First-principles data

Within MS0, CaCd<sub>3</sub>Se<sub>2</sub>Te<sub>2</sub> in #156 is found to have a calculated direct band gap of 1.005 eV.

NbRh2Zn in I4/mmm was studied in r2SCAN-L, where its ΔH<sub>f</sub> equals -0.5 eV atom⁻¹.

Within GGA-PBEsol, RhC6N6H3 in P-31m is found to have a ΔH<sub>f</sub> of 0.3 eV atom⁻¹.

Within DFT-LDA, Cd<sub>3</sub>SnSe<sub>3</sub>Te in #38 is found to have a DOS within ~0.2 eV of E<sub>F</sub> of 0.181 states/eV per atom.

Within HLE17, UMn<sub>2</sub>Ge<sub>2</sub> in #139 (biaxially strained by +1.2% in the (001) plane) (remark: doubtful) is found to have a DOS within ~0.2 eV of E<sub>F</sub> of 0.895 states/eV per atom, a spin polarisation in the vicinity of the Fermi level of -43.22 % and a largest atomic spin magnetic moment of 3.609 μ_B.

ordered In<sub>0.5</sub>Al<sub>0.5</sub>P<sub>0.5</sub>Sb<sub>0.5</sub> in #47 was studied in HSE (remark: doubtful), where its average v<sub>F</sub> equals 10.84 10⁵ m/s.

Within HISS, Ti5Ge in P-62m is found to have a DOS within ~0.2 eV of E<sub>F</sub> of 0.640 states/eV per atom.

BaAgPO<sub>4</sub> in #82 was studied in MGGAC, where its conduction-band effective mass equals 0.58 m₀.

Within PET-OMat-S (machine-learned potential), IrAgNi<sub>2</sub>Al<sub>4</sub> in #166 is found to have a lowest zone-centre optic mode frequency (negative when imaginary) of 68.91 cm-1.

Ti<sub>3</sub>Co<sub>8</sub>Al in #156 was studied in GGA-PBEsol, where its calculated VBM–CBM gap equals 0.0 eV.

Zr<sub>4</sub>WC<sub>4</sub> in #87 was studied in HSE12s, where its DOS within ~0.2 eV of E<sub>F</sub> equals 0.345 states/eV per atom, its modulus of rigidity (Hill average) equals 156.6 GPa, its modulus of elasticity (Hill average) equals 380.7 GPa, its C<sub>11</sub> equals 473.2 GPa, its C<sub>12</sub> equals 111.1 GPa and its C<sub>13</sub> equals 103.0 GPa.

Within DFT-LDA, MoMn3 in Cmcm is found to have a net magnetization of 0.7 Bohr magnetons per atom.

Within r²SCAN, Sr<sub>2</sub>ZrTaO<sub>6</sub> in #225 is found to have a D<sub>calc</sub> of 6.598 g/cm3, a nearest-neighbor distance averaged over all atoms of 2.187 Å, a cell length a of 8.179 Å and a ⟨d⟩ from the Sr site to its 12 NNs of 2.892 Å.

When unstrained C10H18Br2N4S2Sn (P-1) is measured, the volume is 11.75 Å³/atom (293 K, diffraction). C<sub>10</sub>H<sub>18</sub>Br<sub>2</sub>N<sub>4</sub>S<sub>2</sub>Sn in #2 ([010] axis strained uniaxially by -2.4%) was studied in PET-MAD-S 1.6+D3(BJ) (machine-learned potential) (remark: doubtful: the cells may differ in a second way, such as a distortion that only some of them made, so their differences needn't come from the stated change), where its mean atomic volume equals 11 Å3/atom.

Within HSE12s, NbRu5CoAl5 in I-4m2 (at 12 GPa) is found to have a mean atomic volume of 13 Å3/atom.

Within EAM (force field), Mo2Ni3Au3 in Pmmn (remark: doubtful: it relaxed to a cell whose proportions differ from the given one's by over 8%) is found to have a lowest zone-centre optic mode frequency (negative when imaginary) of 46.35 cm-1.

Within r2SCAN+D3(BJ), PdNb<sub>2</sub>S<sub>6</sub> in #12 ([010] axis strained uniaxially by +2%) is found to have a mean atomic volume of 20 Å3/atom.

Within SevenNet-l3i5 (machine-learned potential), Cs4KCuO2Te in P4/mmm is found to have a mean atomic volume of 37 Å3/atom.

Measurements on SiO2 (P41212) find a highest zone-centre phonon of 1196 cm⁻¹ (powder, infrared spectroscopy). Within GGA-PBEsol, α-cristobalite silicon dioxide (remark: without LO-TO splitting) is found to have a highest Γ-point phonon frequency of 1184 cm-1.

TaNb<sub>2</sub>WSe<sub>8</sub> in #187 was studied in GFN1-xTB (tight binding), where its DOS within ~0.4 eV of E<sub>F</sub> equals 0.785 states/eV per atom.

SrNiPdSn in P-6m2 was studied in SevenNet-0 (machine-learned potential), where its C<sub>44</sub> equals 17.15 GPa, its polycrystalline Poisson's ratio ν (Hill average) equals 0.282, its longitudinal sound velocity v<sub>l</sub> (polycrystalline) equals 3.464 km s⁻¹, its transverse sound velocity v<sub>t</sub> of the polycrystalline aggregate equals 1.910 km s⁻¹ and its Debye temperature from elastic wave velocities equals 223.7 K.

ordered TiRhAs<sub>0.75</sub>P<sub>0.25</sub> in #6 was studied in PET-OMat-S (machine-learned potential), where its lowest zone-centre optic mode frequency (negative when imaginary) equals 84.03 cm-1.

Within GGA-PBEsol, InGaAl4Sb2As4 in C2/m, monoclinic is found to have a mean atomic volume of 21 Å3/atom.

Within HSE, Ag<sub>2</sub>CuAu<sub>9</sub> in #12 is found to have a DOS within ~0.4 eV of E<sub>F</sub> of 0.226 states/eV per atom.

Y<sub>2</sub>ZnHfO<sub>6</sub> in #12 was studied in DFT-LDA (remark: doubtful: it includes the strain energy of another functional's geometry), where its ΔH<sub>f</sub> equals -3.4 eV atom⁻¹.

Within GGA-PBEsol, Ni<sub>2</sub>MnGa in #139 (under 10 GPa) (remark: doubtful: the average over energy may be far from the value at the Fermi level itself, and can even change the other way) is found to have a DOS within ~0.2 eV of E<sub>F</sub> of 0.470 states/eV per atom and a spin polarisation in the vicinity of the Fermi level of 0.07 %.

Within HSE03, LaAg<sub>2</sub>Si<sub>2</sub> in #139 is found to have a calculated VBM–CBM gap of 0.0 eV.

niobium pentaiodide in #2 (under 4 GPa) was studied in DFT-LDA (remark: doubtful), where its conduction-band effective mass equals 1.31 m₀.

In the lab, PtSe2 (1T, P-3m1) shows a band gap of 0.62 eV (film, bilayer, scanning tunneling spectroscopy). Within r2SCAN+rVV10, platinum diselenide in #205 is found to have a calculated VBM–CBM gap of 0.0 eV.

potassium hexabromotitanate in #87 was studied in r²SCAN, where its threshold energy for strong absorption (10 per micrometer) equals 2.114 eV, its reflectance at 589 nm equals 25.62 %, its refractive index at a wavelength of 589 nm equals 2.979, its Im(ñ) at 589 nm equals 0.433, its refractive index at a wavelength of 193 nm equals 1.416 and its Im(ñ) at 193 nm equals 0.376.

Within HSE06+D3(BJ), C<sub>20</sub>Cl<sub>14</sub>N<sub>4</sub> in #2 (under 3 GPa) is found to have a calculated direct band gap of 1.963 eV and a hole effective mass (harmonic mean over directions) of 3.092 m₀.

Within DFT-LDA, Na<sub>3</sub>LuCl<sub>6</sub> in #148 is found to have a hole effective mass (harmonic mean over directions) of 1.001 m₀.